Calculated properties

scandium indium aluminum oxide (ScInAl2O6) (No. 164)
functional: PBEsol
hole mass (harmonic mean over directions): 1.560 m_e
shear modulus (Hill average): 97.19 GPa
Young's modulus (Hill average): 251.2 GPa
elastic constant C11: 311.5 GPa
elastic constant C12: 150.2 GPa

scandium yttrium gallium nitride (ScYGa2N4) (No. 160)
functional: PBE
remark: doubtful
lattice constant c: 30.80 Å

KPd2O3 (R-3m), +1% biaxial strain in the (0001) plane
functional: PBE
energy relative to the unstrained cell: 1.579 meV/atom
mean in-plane stress, positive in tension: 1.537 GPa

antimony tritelluride (No. 166), -4.5% equibiaxial strain in (0001), other strain components zero
functional: PBE+D3(BJ)
lowest optical phonon at the zone centre (negative if imaginary): 59.48 cm⁻¹

ZrV4N5 (Immm), +2.4% uniaxial strain along [100]
functional: r2SCAN
volume: 9.5 Å³/atom

lithium orthoplumbate (No. 63)
functional: PBEsol
energy of formation: -1.67 eV/atom

Br2GeLa2 (No. 166)
functional: LDA (VWN)
calculated band gap: 0.37 eV

ordered Sc0.5In0.5N (No. 31)
functional: r2SCAN
static permittivity: 11.7

ordered Sn0.2Ge0.4Si0.4 (No. 160)
functional: PBEsol
volume: 24.1 Å³/atom

wurtzite ZnSe (P63mc)
functional: PBEsol
volume: 22.8 Å³/atom
expt.: volume = 22.39 Å³/atom (diffraction)

Ca3SSi (No. 156)
functional: r2SCAN
calculated band gap: 1.08 eV

Al4AsPSb2 (No. 8)
functional: PBEsol
hole mass (harmonic mean over directions): 0.210 m_e

K5AgS3 (P-62m)
functional: PET-MAD-S 1.6 (machine-learned potential)
lowest optical phonon at the zone centre (negative if imaginary): -44.92 cm⁻¹

MgMo4Al (C2/m), +2.4% biaxial strain in the (001) plane
functional: PBE+SOC
density of states within about 0.2 eV of the Fermi level: 0.771 states/eV per atom

indium copper oxide (InCu7O4) (No. 12)
functional: optB86b-vdW
hole mass (harmonic mean over directions): 1.474 m_e

intermetallic Ga2HgSn (No. 8)
functional: PBEsol
remark: doubtful
mean Fermi velocity: 11.35 10⁵ m/s